Computed values

ordered Cd0.5Zn0.5Se (11-20) surface [#156], 8.2 Å thin film
functional: HSE06@PBE
calculated bandgap energy: 2.61 eV
experiment: bulk Cd0.5Zn0.5Se (alloy, F-43m): band gap = 2.1 eV (experimental value quoted from Adachi's 2009 compilation)